Calculated properties

PET-MAD-S 1.6 (machine-learned potential) run on Ta3N (P-6m2) (remark: without LO-TO splitting) finished: highest Γ-point phonon frequency = 587 cm⁻¹
PET-MAD-S 1.6 (machine-learned potential) run on CsKLuInCl6 (R3) finished: mean atomic volume = 33 Å³/atom
r²SCAN+rVV10 run on 3R-AlCuO2, (10-10) in-plane biaxial strain of +3%, no out-of-plane cell relaxation finished: strain-induced change in total energy = 28.29 meV per atom, mean in-plane stress (negative in compression) = 14.26 GPa
GGA-PBEsol run on TiCrSi3C5 (P3m1) finished: magnetic moment per atom = 0.2 Bohr magnetons per atom
MACE-MPA-0 (machine-learned potential) run on FeBaAsO6 (P312) (remark: not the ground state) finished: G_Hill = 34.42 GPa, Young's modulus E in the Hill approximation = 89.52 GPa, C11 = 128.9 GPa, C12 = 48.11 GPa, C13 = 49.15 GPa, C33 = 122.6 GPa
MS1 run on ZnCsP (P-6m2) finished: formation energy per atom = -0.4 eV atom⁻¹
DD-r²SCANH run on RbIO3 (R3m), cell parameters taken from CsIO3 finished: theoretical Eg (direct) = 6.312 eV [measured: unstrained RbIO3 (R3m): band gap 4.0 eV (powder)]
GGA-PBEsol run on AgF2 (P21/c), +1% biaxial strain in the (001) plane (remark: without LO-TO splitting) finished: highest Γ-point phonon frequency = 468 cm⁻¹
GGA-PBEsol run on Ni2V3 (I4/mmm), uniaxially strained by +1% along [001] finished: electronic density of states near the Fermi level (within about 0.2 eV) = 0.901 states/eV per atom, strain-induced change in total energy = 1.108 meV per atom, uniaxial normal stress (compression negative) = 3.096 GPa
EAM (force field) run on Heusler ZrPd2Al (Fm-3m), +1% biaxial strain in the (001) plane finished: lowest zone-centre optic mode frequency (negative when imaginary) = 122.2 cm⁻¹
r²SCAN run on InBa2O4 (I4/mmm) (remark: doubtful: two programs disagree under PBEsol) finished: electronic density of states near the Fermi level (within about 0.2 eV) = 1.020 states/eV per atom
GGA-PBEsol run on NbScSr2O6 (R-3) finished: lowest zone-centre optic mode frequency (negative when imaginary) = -39.63 cm⁻¹